Calculated properties

compound	symmetry	case	method	remark	result	lab value
Zn3SeTe2	#119	+2.4% uniaxial strain along [001]	LDA	-	directionally averaged hole effective mass (harmonic mean) 0.162 m_e	-
SrScCuS3	Cmcm	-	AM05	-	CBM effective mass 0.73 m_e	-
ordered Ta0.5Nb0.5As0.5P0.5	#44	-2% biaxial strain in the (001) plane	GGA-PBE	-	distance from As to its farthest first-shell neighbor 2.619 Å; out-of-plane strain ε⊥ for the (001) orientation 2.041 %	-
NaCl-type lanthanum monoselenide	-	-	r²SCAN	-	atomic volume 28.5 A^3/atom	volume 27.60 Å³/atom (diffraction)
ordered K0.5Na0.5HSe	#6	on the lattice of KNaH2S2	revPBE	-	directionally averaged hole effective mass (harmonic mean) 0.721 m_e	-
rock-salt LaAs	Fm-3m	-1.5% biaxial strain in the (110) plane, other dimensions held	GGA-PBE	doubtful	electronic density of states near the Fermi level (within about 0.2 eV) 0.102 states/eV per atom	-
Cd6Se5Te	#146	+3% uniaxial strain along [0001]	GGA-PBEsol	-	lattice parameter a 7.469 Å; lattice parameter c 21.98 Å; mass per unit volume 5.613 g/cm^3; mean NN distance 2.658 Å; shortest bond length from Te to its first coordination sphere 2.789 Å; distance from Te to its farthest first-shell neighbor 2.808 Å	-
cubic hafnium dioxide	-	-	PET-OMat-S (machine-learned potential)	-	polycrystalline longitudinal sound velocity 6.126 km/s; aggregate shear-wave velocity VS 3.294 km/s; Debye temperature ΘD from the average sound velocity 494.3 K	HfO2 (P21/c): Debye temperature 484 K (polycrystal, from elastic constants, from sonic-resonance elastic moduli)
Sc2AlN3	P-3m1	-	SCAN	-	atomic volume 10.3 A^3/atom	-
B2 rhodium aluminide	#221	-	GGA-PBE	-	C44 109.0 GPa; ν (Hill average) 0.299; polycrystalline longitudinal sound velocity 6.313 km/s; aggregate shear-wave velocity VS 3.383 km/s; Debye temperature ΘD from the average sound velocity 472.2 K	-
strontium titanium oxide	#99	-	HSE	-	calculated minimum vertical band gap 3.695 eV	SrTiO3 (cubic perovskite): smallest direct gap 3.75 eV (Γ-Γ)
InB2N3	#36	-1.5% biaxial strain in the (100) plane	PET-OMAD-S (machine-learned potential)	-	atomic volume 8.1 A^3/atom	-
Ru2TaPt	#225	-	GGA-PBE	-	E_form -0.06 eV per atom	-
antimony tritelluride	#166	-4.5% biaxial strain in the (0001) plane	PBE+D3(BJ)	-	out-of-plane strain ε⊥ for the (0001) orientation 4.785 %	-
wurtzite cadmium telluride	-	-	HSE03	-	calculated band gap 1.41 eV	CdTe (P63mc): band gap 1.47 eV (film, UV-Vis absorption)
YHf2Zr	P-6m2	-	PET-MAD-S 1.6 (machine-learned potential)	-	modulus of rigidity (Hill average) 44.23 GPa; E_Hill 109.8 GPa; C11 135.6 GPa; C12 48.37 GPa; C13 31.31 GPa; C33 144.0 GPa	-
ordered HfSnSe1.5S2.5	#8	+3% shear strain between [010] and [100]	TASK	-	calculated minimum vertical band gap 0.208 eV	-
Sn2LaKO6	#123	-	MACE-MPA-0 (machine-learned potential)	-	atomic volume 13.8 A^3/atom	-
LuScLa2O6	#156	-	GGA-PBE	-	E_form -3.37 eV per atom	-
mercury(I) tellurite	#28	at 1.5 GPa	PBE+D3(BJ)	-	atomic volume 18.3 A^3/atom	Hg2TeO3 (Pma2) at ambient pressure: volume 19.69 Å³/atom (diffraction)
TaCu2LaBa2O8	#123	-	GGA-PBEsol	-	atomic volume 13.3 A^3/atom	volume 13.55 Å³/atom (diffraction)
β-NaFeO2-type zinc germanium nitride	-	-1.5% biaxial strain in the (001) plane	GGA-PBE	-	CBM effective mass 0.19 m_e	-
tantalum ditelluride	#166	-	PBE+D3(BJ)	-	mass per unit volume 9.336 g/cm^3; mean NN distance 2.789 Å; lattice parameter a 3.615 Å; lattice parameter c 20.56 Å; mean distance d_avg of the 3 nearest atoms from the Te site 2.789 Å	density 9.4 g/cm³ (rhombohedral)
vacancy-ordered double perovskite cesium hexachlorotungstate(IV)	#225	-	PET-OMat-S (machine-learned potential)	-	modulus of rigidity (Hill average) 5.04 GPa; E_Hill 12.85 GPa; C11 13.90 GPa; C12 7.28 GPa; C44 6.68 GPa; ν (Hill average) 0.274	-